Computed values

Experiment gives unstrained CdCr2S4 (Fd-3m) a volume of 19.05 Å³/atom (diffraction). PET-OMat-S (machine-learned potential) gives spinel CdCr2S4 (space group Fd-3m) (+1% biaxial strain in the (001) plane) a volume of 19.7 Å³ per atom.
DFT (LDA) gives Zn2Ge3Sn3O8 (space group P4mm) a volume of 14.8 Å³ per atom.
DFT (LDA) predicts that MoSSe (space group P-6m2) has a volume of 18.2 Å³ per atom.
WC predicts that Ga2AlN3 (space group Cmc2_1) has a volume of 11.2 Å³ per atom.
DFT-PBE predicts that PtRh (space group R-3m) (+0.8% isotropic strain within the (0001) plane) has a volume of 15.1 Å³ per atom.
Experimentally, unstrained WO3 (P21/c) has a volume of 13.24 Å³/atom (diffraction). DFT (r2SCAN) predicts that tungstic oxide (space group P-42_1m) (+1.5% axial strain in the [110] direction) has a volume of 14.0 Å³ per atom.
DFT (LDA) predicts that SnTiSe4 (space group P-3m1) (+0.5% isotropic strain within the (0001) plane) has a volume of 22.6 Å³ per atom.
DFT-PBEsol gives Ru2CoPdSi8 (space group R3m) (at 6 GPa) a volume of 13.9 Å³ per atom.
Measurements on In3Lu (Pm-3m) find a volume of 23.59 Å³/atom (diffraction). PET-OMAD-S (machine-learned potential) predicts that In3Lu (space group Pm-3m) has a volume of 23.2 Å³ per atom.
GFN1-xTB (tight binding) predicts that Al3Ga3NP5 (space group Cm) has a volume of 20.4 Å³ per atom.
As measured, FeCo (Pm-3m) has a volume of 11.66 Å³/atom (diffraction). DFT-PBEsol predicts that B2 FeCo has a volume of 11.1 Å³ per atom.
GFN1-xTB (tight binding) gives zinc-blende aluminium phosphide a volume of 21.5 Å³ per atom.
DFT-PBE gives Hg2Cd3S3Se2 (space group R3m) (-1.5% isotropic strain within the (0001) plane) a volume of 27.3 Å³ per atom.
Experimentally, unstrained CoBaF4 (Cmc21) has a volume of 15.11 Å³/atom (296 K, diffraction). DFT-PBEsol gives CoBaF4 (space group Cmc2_1) (+1% isotropic strain within the (001) plane) a volume of 14.7 Å³ per atom.
EAM (force field) gives NiCo8Fe (space group P3m1) a volume of 11.1 Å³ per atom.
GFN1-xTB (tight binding) predicts that GeSi2N4 (space group Pm) has a volume of 11.8 Å³ per atom.
In the lab, HfO2 (P21/c) shows a volume of 11.53 Å³/atom (diffraction). DFT-PBEsol predicts that HfO2 (space group P42/nmc) has a volume of 10.9 Å³ per atom.
PBE+U gives K2SrCo2F8 (space group R-3m) a volume of 17.5 Å³ per atom.
rigid-ion Morse (force field) gives TiGeO4 (space group Cmmm) a volume of 9.9 Å³ per atom.
Experimentally, AlTlO2 (R-3m) has a volume of 14.90 Å³/atom (diffraction). DFT-PBEsol gives AlTlO2 (space group Fd-3m) a volume of 16.0 Å³ per atom.
Experimentally, LuTe (Fm-3m) has a volume of 26.48 Å³/atom (diffraction). PET-MAD-S 1.6 (machine-learned potential) predicts that rock-salt lutetium monotelluride (space group Fm-3m) has a volume of 27.1 Å³ per atom.
PET-OMat-S (machine-learned potential) gives Ag6SiCrO8 (space group R3) a volume of 15.3 Å³ per atom.
When unstrained Au2Ti (I4/mmm) is measured, the volume is 16.74 Å³/atom (diffraction). DFT (r2SCAN) predicts that Au2Ti (space group I4/mmm) (+1.6% isotropic strain within the (001) plane) has a volume of 17.2 Å³ per atom.
DFT-PBEsol predicts that perovskite barium zirconium trisulfide (-3% isotropic strain within the (010) plane) has a volume of 23.6 Å³ per atom.